{"compound": "TbB4", "space_group": "P4/mbm", "method": "rev-vdW-DF2", "cell volume per atom [Å³/atom]": 10, "experimental value": "volume = 10.22 Å³/atom (diffraction)"}
{"compound": "MgS", "space_group": "F-43m, no. 216", "system": "single point on the r2SCAN geometry", "method": "PBE0", "calculated energy gap [eV]": 5.2}
{"compound": "rock-salt RbCl", "method": "PBE+D3", "formation enthalpy [eV per atom]": -2.1, "experimental value": "formation enthalpy = -104.9 kcal/mol (298 K)"}
{"compound": "cubic SrF2", "space_group": "Fm-3m, no. 225", "system": "single point on the r2SCAN geometry", "method": "an optimally tuned hybrid with spin-orbit coupling", "calculated minimum direct band gap [eV]": 12.15}
{"compound": "Cu3SbSe3", "space_group": "Pnma, no. 62", "method": "r2SCAN meta-GGA", "atomisation energy per atom [eV per atom]": 3.30}
{"compound": "cubic perovskite RbCaF3", "method": "vdW-DF-cx", "calculated energy gap [eV]": 6.8, "experimental value": "band gap = 10.9 eV"}
{"compound": "B2 LuIr", "method": "B3LYP", "lattice parameter along the a axis [Å]": 3.386, "experimental value": "a = 3.33 Å (diffraction)"}
{"compound": "Heusler Ni2TiGa", "space_group": "Fm-3m, no. 225", "method": "optB86b-vdW", "Ni spin moment [μ_B]": 0.00, "Ti spin moment [μ_B]": 0.00}
{"compound": "Fe2(SeO3)3", "space_group": "P63/m", "method": "r2SCAN0", "calculated minimum direct band gap [eV]": 5.07}
{"compound": "cotunnite-type CaH2", "method": "HSE06 hybrid DFT", "formation enthalpy [eV per atom]": -0.6, "experimental value": "formation enthalpy = -186 kJ/mol (orthorhombic)"}
{"compound": "K2Zn(CN)4", "space_group": "Fd-3m", "method": "MS2", "formation enthalpy [eV per atom]": -0.1, "experimental value": "formation enthalpy = -100 kJ/mol (298 K)"}
{"compound": "hexagonal TbInO3", "space_group": "P63cm, no. 185", "method": "BEEF-vdW", "remark": "4f levels left out", "calculated minimum direct band gap [eV]": 2.18}